Computed values

tetragonal WPd8(110) slab in No. 139, film 17.4 angstroms in thickness
functional: SevenNet-0 (machine-learned potential)
E_surf: 1.26 J m-2

eta2-AlCu, In substituting for Cu (In_{Cu}) (site 3 of 3), substituted fraction x = 1/15
functional: r²SCAN+SOC
remark: doubtful: it includes the strain energy of another functional's geometry
substitutional energy: 2.19 eV

Fe3Si in P63/mmc, (0001) surface, 4.1 Å film
functional: GGA-PBEsol
magnetic moment: 1.38 μB per atom

tetragonal ZrVF6 in No. 139
functional: HSE
calculated width of the largest electronic gap close to EF: 3.199 eV
calculated electronic gap between occupied and empty levels: 3.199 eV
maximum local spin moment: 2.697 μ_B

hexagonal LaZnSi in No. 194
functional: vdW-DF-cx
DOS near EF (about ±0.4 eV): 0.626 states/eV per atom

tetragonal YTiIr2Al in No. 119, neutral Y vacancy defect (Vac_{Y}), pure-element reservoirs, 25-atom supercell
functional: HSE
remark: doubtful: it includes the strain energy of another functional's geometry
formation energy E_f: 4.37 eV

rhombohedral In2TeS in No. 160, 2D sheet, thickness 1 layer
functional: rVV10
harmonic mean of the directional hole effective masses: 0.206 m_e

orthorhombic Mg2PN3 in No. 36, As substituting for P (As_{P}), As doping level: 12.5%
functional: DD-r²SCANH
calculated width of the largest electronic gap close to EF: 6.036 eV
calculated electronic gap between occupied and empty levels: 6.036 eV
expt.: undoped Mg2PN3 (Cmc21): band gap = 5.0 eV (powder, diffuse reflectance)

tetragonal TaNbSi2P2 in No. 99, As substituting for P (As_{P}) (next to 4 Nb, 4 P and 1 Ta), substituted fraction x = 1/16
functional: GGA-PBEsol
DOS near EF (about ±0.4 eV): 0.229 states/eV per atom

orthorhombic MgNiSn2(100) slab in No. 65, film 9.2 angstroms in thickness
functional: DFT-LDA
remark: doubtful: it includes the strain energy of another functional's geometry
E_surf: 0.93 J m-2

orthorhombic Mg2SiO4 in No. 36, Se substituting for Mg (Se_{Mg}) (6-fold site), substituted fraction x = 1/20
functional: HSE
calculated width of the largest electronic gap close to EF: 4.179 eV
calculated electronic gap between occupied and empty levels: 4.179 eV
expt.: undoped Mg2SiO4 (Pnma): optical gap = 8.4 eV (optical absorption and reflectivity)

TiCo2Al in Imm2, (100) surface, 7.7 Å film
functional: PET-OMat-S (machine-learned potential)
E_surf: 2.34 J m-2

HfGe3Si2N8 in R3m, neutral N vacancy (next to 2 Ge and 2 Si), 28-atom cell
functional: HSE
calculated width of the largest electronic gap close to EF: 0.522 eV
calculated electronic gap between occupied and empty levels: 0.000 eV

trigonal Ti3S4Se2 in No. 156, neutral S vacancy defect (Vac_{S}) (site 4 of 4), pure-element reservoirs, 36-atom supercell
functional: DFT-LDA
remark: doubtful: it includes the strain energy of another functional's geometry
formation energy E_f: 2.76 eV

monoclinic La2NiPtO6 in No. 12, Bi substituting for Ni (Bi_{Ni}), substituted fraction x = 1/4
functional: r²SCAN+rVV10
remark: not the ground state
net spin magnetisation per cell: 5 μ_B
maximum local spin moment: 1.580 μ_B

rhombohedral Pt2NiSi4(11-20) slab in No. 166, film 3.8 angstroms in thickness
functional: HISS
DOS near EF (about ±0.2 eV): 0.235 states/eV per atom

Hf2Zr2Al3 in Cmmm, neutral Al vacancy, 28-atom cell, from the pure elements
functional: r²SCAN
formation energy E_f: 3.10 eV

rock-salt CrN in Fm-3m, Au substituting for Cr, 1 in 16
functional: MACE-MPA-0 (machine-learned potential)
remark: not the ground state
substitutional energy: 4.55 eV

triclinic HgHI in No. 1, 2D sheet, 2-layer
functional: rev-vdW-DF2
cleaving energy: 0.09 J m-2

Be2BO3F in R-3c, H substituting for O, 1 in 18
functional: r²SCAN
net spin magnetisation per cell: 1 μ_B
maximum local spin moment: 0.042 μ_B

tetragonal ErCu2Si2 in No. 139
functional: GGA-PBEsol
magnetic moment: 0.50 μB per atom

tetragonal Mo8Ru(110) slab in No. 139, film 6.6 angstroms in thickness
functional: HSE
calculated Eg: 0.00 eV

In4Al3As4Sb3 in R3m, neutral Al vacancy (next to 1 As and 3 Sb), 42-atom cell, from the pure elements
functional: GGA-PBEsol
remark: doubtful: it relaxed to a cell whose proportions differ from the given one's by over 8%
formation energy E_f: 2.40 eV

tetragonal Sc3Ir2Zn(101) slab in No. 123, film 12.1 angstroms in thickness
functional: HSE
work function Φ: 3.77 eV

tetragonal Rh4CuAl5 in No. 123, Ru substituting for Rh (Ru_{Rh}) (site 2 of 2), substituted fraction x = 1/16
functional: HSE
DOS near EF (about ±0.4 eV): 0.158 states/eV per atom

monoclinic Pd2Au2Cu(110) slab in No. 12, film 3.5 angstroms in thickness
functional: HSE
remark: doubtful: it includes the strain energy of another functional's geometry
E_surf: 1.30 J m-2

tetragonal RuNi4Al5(110) slab in No. 123, film 8.3 angstroms in thickness
functional: r²SCAN
E_surf: 1.86 J m-2

monoclinic TlZnCl3(001) slab in No. 12, film 14.6 angstroms in thickness
functional: HSE
E_surf: 0.04 J m-2

orthorhombic Ga2BN2P(100) slab in No. 44, film 8.0 angstroms in thickness
functional: HSE
CBM depth below vacuum: 3.54 eV

trigonal Ta2Nb2CN3(11-20) slab in No. 164, film 6.1 angstroms in thickness
functional: r²SCAN+SOC
DOS near EF (about ±0.2 eV): 0.520 states/eV per atom

orthorhombic Ta2Nb2W5 in No. 71
functional: DFT-LDA
DOS near EF (about ±0.4 eV): 0.645 states/eV per atom

tetragonal GdCrO4(110) slab in No. 141, film 10.1 angstroms in thickness
functional: GGA-PBEsol
magnetic moment: 1.33 μB per atom